Simulation summary

IrCu2 (space group I4/mmm), -0.5% biaxial strain parallel to (110); DFT-LDA; volume per atom: 12.0 Å^3/atom
MnCdTe2 (space group P-3m1); GGA-PBEsol; volume per atom: 25.2 Å^3/atom
Co (space group Fm-3m); GGA-PBE; volume per atom: 10.9 Å^3/atom [experiment: volume 11.17 Å³/atom (diffraction)]
W2MoSi6 (space group C222), +0.8% biaxial strain in the (100) plane; GGA-PBE; volume per atom: 13.8 Å^3/atom
WHfSi2 (space group Pmc21); SevenNet-0 (machine-learned potential); volume per atom: 15.7 Å^3/atom
CoNi2Si6 (space group Immm), under 5 GPa; GGA-PBEsol; volume per atom: 12.4 Å^3/atom
zinc-blende TiC (space group F-43m); GGA-PBE; volume per atom: 13.2 Å^3/atom [experiment: TiC (Fm-3m): volume 10.13 Å³/atom (diffraction)]
ordered Ge0.875Sn0.125 (space group P3m1); DFT-LDA; volume per atom: 23.6 Å^3/atom